Computed values

| Formula | Symmetry | System | expt. | Theory | Remark | Result |
|---|---|---|---|---|---|---|
| cubic Pt4Al3Sn5 | P-43m, cubic | - | - | PET-OMAD-S (machine-learned potential) | - | atomic volume 20 Å^3/atom |
| rhombohedral LuInSe2 | R-3m, rhombohedral | - | - | PBEsol | doubtful | static dielectric constant ε_0 30 |
| hexagonal HfPdGa | P-6m2, hexagonal | - | - | r²SCAN+SOC | - | density of states N(E) averaged over approximately E_F ± 0.2 eV 0.671 states/eV per atom |
| Cu3Si | Pm-3m | - | - | mBEEF | - | atomic volume 12 Å^3/atom |
| tetragonal PdAuCu | I4mm, tetragonal | in the unit cell of PdAuAg | - | r2SCAN | - | avg. NN distance r_NN 2.757 angstrom; Cu-site bond length averaged over the 12 nearest neighbours 2.803 angstrom |
| YPb2 | Cmcm | -1.5% biaxial strain in the (100) plane | - | HSE06 | - | computed electronic band gap 0.0 eV |
| tetragonal ordered Hf0.5Zr0.5TiAs | I4mm, tetragonal | under an applied pressure of 10 GPa | - | HSE06 | - | density of states N(E) averaged over approximately E_F ± 0.2 eV 0.336 states/eV per atom |
| zircon-type lutetium phosphate | I4_1/amd, tetragonal | under an applied pressure of 4 GPa | LuPO4 (I41/amd) at ambient pressure: thermal conductivity 11.97 W/(m K) (polycrystal, 98% dense, 293 K, from thermal diffusivity and specific heat) | PET-MAD-S 1.6+D3(BJ) (machine-learned potential) | - | lattice thermal conductivity at 300 K, averaged over x, y and z 15.18 W/(m K); basal-plane (⊥ c) lattice thermal conductivity at T = 300 K 13.66 W/(m K); c-axis lattice thermal conductivity at 300 K 18.22 W/(m K); isotropic average of the lattice thermal conductivity tensor at 300 K in the absence of isotopic disorder 15.19 W/(m K) |
| tetragonal RbMg4Sb3 | P4/mmm, tetragonal | under an applied pressure of 2 GPa | - | PBEsol | without LO-TO splitting | highest optical phonon frequency at Γ 284 cm-1 |
| tetragonal Cd3Ir2Ag | P4/mmm, tetragonal | - | - | MS-PBEl | - | atomic volume 17 Å^3/atom |
| MgGa2Se4 | I-4 | - | - | PBEsol | - | bulk modulus 36 GPa |
| orthorhombic platinum manganese | Pmma, orthorhombic | - | - | OFR2 | - | net magnetic moment μ 0.0 μB per atom |
| tetragonal MgMnNi2C | P4/mmm, tetragonal | - | - | PBEsol+DMFT | not the ground state | long-time d-shell moment in the paramagnet (maximum over sites) 1.886 μB; highest instantaneous on-site magnetic moment of the d electrons 2.486 μB; quasiparticle mass enhancement 1/Z 3.775 |
| triclinic NbS2IBr | P-1, triclinic | - | - | r²SCAN+D3(BJ) | - | computed electronic band gap 1.6 eV |
| In2S2Se | Imm2 | - | - | r2SCAN | - | effective mass of electrons 0.19 m0 |
| wurtzite CdSe | P63mc | - | volume 28.05 Å³/atom (diffraction) | PET-MAD-S 1.6 (machine-learned potential) | - | atomic volume 29 Å^3/atom |